Within PBEsol, monoclinic hafnium titanate (space group C2/m) (uniaxially strained by -1.5% along [010]) is found to have a volume of 12.6 Å³/atom.
tetragonal CdS₂Zn (space group P4̄m2) (uniaxially strained by -3% along [100]) was studied in MACE-MPA-0 (machine-learned potential), where its volume equals 22.8 Å³/atom.
CaPbHfTiO6 (space group P-421m) was studied in PBE (remark: doubtful), where its mean electron mass equals 0.79 m_e.
Experiment gives MgAu (Pm-3m) a volume of 17.48 Å³/atom (diffraction). Within PBE, B2 MgAu (space group Pm-3m) is found to have a volume of 18.1 Å³/atom.